GFN1-xTB (tight binding) predicts that WPtS4 in P-6m2, hexagonal (under biaxial strain of +1% in the (0001) plane) has a theoretical band gap of 0.00 eV.

HSE06@PBE predicts that Ga5AlN6 in Cm (+4.5% biaxial strain in the (100) plane, other dimensions held) has a theoretical band gap of 2.40 eV.

GW (G0W0 from PBE) predicts that Na2SrGeS4 in I-42m has a theoretical band gap of 4.25 eV. When Na2SrGeS4 (R3c) is measured, the band gap is 3.8 eV (powder, optical absorption edge).

HSEsol predicts that an ultrathin sheet of InAlO3 has a theoretical band gap of 1.97 eV.

HSE06 gives C40 CrSi2 in P6_222, hexagonal a theoretical band gap of 1.23 eV. In experiments on it, the band gap is 0.35 eV (C40, single crystal).

HSE03 predicts that GaAl2B3N6 in P3m1, trigonal has a theoretical band gap of 4.69 eV.

HSE06@PBE predicts that Sn3SiO8 in P2, monoclinic (+3% [100] uniaxial strain) has a theoretical band gap of 3.33 eV.

WC gives spinel ZnIn2O4 in Fd-3m (+1.2% uniaxial strain along [001]) a theoretical band gap of 1.18 eV.

HSE06 gives rutile (TiO2) (under biaxial strain of +1.5% in the (100) plane) a theoretical band gap of 3.31 eV. When unstrained TiO2 (rutile, P42/mnm) is measured, the band gap is 3.0 eV.

r²SCAN+rVV10 gives PbSiGe2 in P3m1, trigonal (-2.25% [0001] uniaxial strain) a theoretical band gap of 0.00 eV.

GW (G0W0 from PBE) gives KLiTe in P4/nmm, tetragonal (+3% biaxial strain in (001), no Poisson relaxation) a theoretical band gap of 3.74 eV.

PBE predicts that half-Heusler ZrPtSn has a theoretical band gap of 0.97 eV.

RPBE gives RbS4I in F-43m, cubic a theoretical band gap of 0.00 eV.

optB86b-vdW predicts that Ti2TaCo6Al3 in Pmm2 (+0.5% biaxial strain in the (001) plane) has a theoretical band gap of 0.00 eV.

r²SCAN+D3(BJ) gives ZrPtSe4 in P2/m a theoretical band gap of 0.28 eV.

PBE gives Ga2Al2PAs3 in R3m, rhombohedral a theoretical band gap of 0.98 eV.

PBE gives HfV3Se8 in P1, triclinic (same cell size and shape as HfZr3Se8) a theoretical band gap of 0.00 eV.

rev-vdW-DF2 gives SrPd2P2 in I4/mmm, tetragonal a theoretical band gap of 0.00 eV. As measured, it has a band gap of 0 eV (ThCr2Si2 type, a metal, no gap).

PBE0 gives PbSi4C5 in P3m1, trigonal a theoretical band gap of 1.55 eV.

PBEsol gives hexagonal close-packed Os (pressurized to 5 GPa) a theoretical band gap of 0.00 eV. Experimentally, Os (P63/mmc) at ambient pressure has a band gap of 0 eV (a metal, no gap).

PBEsol+D3 gives Ba2Zn3As2O2 in I4/mmm (-1.5% biaxial strain in the (100) plane) a theoretical band gap of 0.17 eV.

HSE06@PBE gives SnGeSi6 in P-42m, tetragonal (uniaxial ε_[110] = +2.25%, ε⊥ = 0) a theoretical band gap of 0.64 eV.

WC predicts that cubic PbTiO3 has a theoretical band gap of 1.57 eV.

LDA predicts that Cs in P63/mmc has a theoretical band gap of 0.00 eV. As measured, Cs (bcc, Im-3m) has a band gap of 0 eV (a metal, no gap).

LDA predicts that Hf2ZrTiO8 in Cmmm, orthorhombic (under biaxial strain of -2.4% in the (010) plane) has a theoretical band gap of 2.59 eV.

PBE0 predicts that CaSrTi2O6 in Amm2, orthorhombic has a theoretical band gap of 4.29 eV.

r²SCAN+rVV10 gives LiCr3O8 in Pnnm, orthorhombic (+2% [001] uniaxial strain) (remark: not the ground state) a theoretical band gap of 1.33 eV.

HSE06@PBE gives ZrSi7C8 in P3m1 a theoretical band gap of 1.74 eV.

AM05 gives NbRe3S4Se4 in Pm, monoclinic a theoretical band gap of 0.00 eV.

HSE06 predicts that TlGaTe2 in P4/mmm, tetragonal has a theoretical band gap of 0.00 eV. Measurements on TlGaTe2 (I4/mcm) find a band gap of 0.84 eV (thermal gap from electrical transport).

PBE0@PBE gives GaAlSb2 in R3m (+2.25% shear strain between [1-100] and [11-20]) a theoretical band gap of 1.43 eV.

LDA gives PtCo3Sn2Si2 in Pm, monoclinic a theoretical band gap of 0.00 eV.